DFT results

GGA-PBEsol predicts that CaGeSi4 (space group P-3m1) has an E_form of -0.20 eV per atom. r²SCAN, of the electrons alone, at long wavelengths predicts that the hafnium zirconium oxide Hf3ZrO8 (space group P-42m, #111) has a Δn of 0.114 and an index of refraction (n) of 2.194. r²SCAN+rVV10 predicts that the indium aluminum tin telluride In2Al2SnTe4 (space group C2, #5) has a mean atomic volume of 33.5 Å³ per atom. r²SCAN gives the nickel beryllium phosphide Ni2Be2P (space group P3m1, #156) a shear modulus μ of 71 GPa and a Young modulus of 187 GPa. r²SCAN predicts that α-WB (space group I41/amd) has a calculated band gap of 0.00 eV. When it is measured, the band gap is 0 eV (a metal, no gap). r²SCAN predicts that the sodium tantalum tungsten oxide Na2TaWO6 (space group R32, #155) has a compression modulus of 150 GPa. HSE predicts that As1 Gd2 O2 (space group P-1, #2) has a calculated band gap of 0.34 eV. r²SCAN gives YCo2In (space group Fm-3m) a compression modulus of 82 GPa. r²SCAN predicts that a (210)-oriented surface of lead dioxide (space group I4/m, #87) has a surface energy σ of 0.57 J/m^2. r²SCAN predicts that a (102)-oriented surface of MnCu3 intermetallic (space group P4/mmm, #123) has a WF of 4.67 eV. rev-vdW-DF2 predicts that the iridium silicide IrSi2 (space group Cmce, #64) has a magnetic moment per atom of 0.00 Bohr magnetons per atom. r²SCAN predicts that Nb6NiSn intermetallic (space group Pm-3, #200) has a compression modulus of 163 GPa.